Computed values

- rhombohedral CdAl$_4$As$_4$S in R3m, No. 160: LDA average ε$_∞$ 8.991, isotropically averaged refractive index n(λ → ∞) 2.998
- Cd2ScGe in P4/mmm: PBEsol density 7.358 g/cc, mean distance to the closest neighbouring atom 2.896 Å, a-axis lattice constant 4.096 Å, cell length c 4.607 Å, mean bond length between the Cd site and its 12 nearest neighbours 3.020 Å
- alpha-TiCr$_2$, under uniaxial strain of -0.5% in the [111] direction: PBEsol frequency of the lowest Γ-point optical mode (negative values denote imaginary frequencies) 235.5 1/cm
- half-Heusler TaIrGe: PBEsol G$_{Hill}$ 81.28 GPa, polycrystalline Young's modulus (Hill) 216.8 GPa, elastic stiffness c11 295.1 GPa, elastic stiffness c12 177.9 GPa, elastic stiffness c44 101.2 GPa
- trigonal Ga$_2$AlN$_3$ in P3m1, No. 156, [0001] axis strained by +3%, remaining dimensions unchanged: DD-RSH-CAM theoretical E$_g$^dir 3.751 eV; vs measured: Ga2AlN3 (alloy, P63mc): band gap = 4.09 eV (film, photoluminescence peak)
- 2H delafossite AuAlO$_2$: r2SCAN theoretical E$_g$^dir 2.151 eV
- In5AlSb3As3 in P3m1: r2SCAN theoretical band-gap energy 0.0 eV
- YInCu2O4 in R-3m, 1 + 1 superlattice: LDA+U theoretical band-gap energy 0.7 eV
- hexagonal Lu$_2$Cl$_3$I$_3$ in P-6, No. 174: SG4 theoretical band-gap energy 2.0 eV
- tetragonal Ag$_2$AuIn in P4/mmm, No. 123: r2SCAN-L density of states N(E) averaged over approximately E$_F$ ± 0.2 eV 0.294 states/eV per atom, average electron speed at the Fermi level 11.92 10⁵ m/s
- trigonal Nb$_2$TiSiC$_4$ in P3m1, No. 156, under uniaxial strain of +2.4% in the [11-20] direction: HSE06 theoretical band-gap energy 0.0 eV
- orthorhombic Mg$_3$Cd$_2$ZnO$_6$ in Amm2, No. 38: HSE06 m$_e$* 0.31 m_e
- monoclinic Cd$_8$S$_6$TeSe in Pm, No. 6, cell parameters taken from Hg$_8$S$_6$TeSe: r2SCAN0+SOC theoretical E$_g$^dir 2.730 eV
- trigonal Lu$_3$GeS$_2$ in P-3m1, No. 164: PBEsol density of states N(E) averaged over approximately E$_F$ ± 0.2 eV 0.326 states/eV per atom, G$_{Hill}$ 54.53 GPa, polycrystalline Young's modulus (Hill) 135.2 GPa, elastic stiffness c11 150.1 GPa, elastic stiffness c12 44.17 GPa, elastic stiffness c13 62.93 GPa
- orthorhombic LaLu$_3$O$_4$F$_4$ in Imm2, No. 44: r2SCAN density 8.135 g/cc, mean distance to the closest neighbouring atom 2.187 Å, a-axis lattice constant 3.319 Å, unit-cell parameter b 12.23 Å, cell length c 8.084 Å, mean bond length between the O site and its 12 nearest neighbours 2.791 Å
- rhombohedral CsO$_3$Cl in R3m, No. 160: r2SCAN a-axis lattice constant 6.416 Å, cell length c 8.175 Å, density 3.698 g/cc, mean distance to the closest neighbouring atom 1.838 Å; vs measured: a = 6.424, c = 8.254 Å (298 K, X-ray diffraction), density = 3.626 g/cm³ (293 K)